DFT results

## tetragonal MoRu5Al4 [P4/mmm]
DFT-PBEsol results
density of states within about 0.2 eV of the Fermi energy: 0.742 states/eV per atom
Hill-averaged shear modulus GH: 111.7 GPa
E_Hill: 288.9 GPa
C11: 337.9 GPa
C12: 163.0 GPa
C13: 186.8 GPa

## orthorhombic TiS3 [Cmcm], +1.5% biaxial strain in the (010) plane, other dimensions held
GFN1-xTB (tight binding) results
remark: doubtful: it relaxed to a cell whose proportions differ from the given one's by over 8%
computed Eg^dir: 0.653 eV
experiment: unstrained TiS3 (P21/m): band gap 0.9 eV (77 K, photocurrent spectroscopy)

## Mg4SeTe3 [Cmmm]
WC results
computed Eg^dir: 0.419 eV

## trigonal MoVN [P3m1], on the lattice of TiVN
DFT-HSE06 results
density of states within about 0.2 eV of the Fermi energy: 0.579 states/eV per atom
Fermi velocity averaged over the Fermi surface: 5.893 10⁵ m/s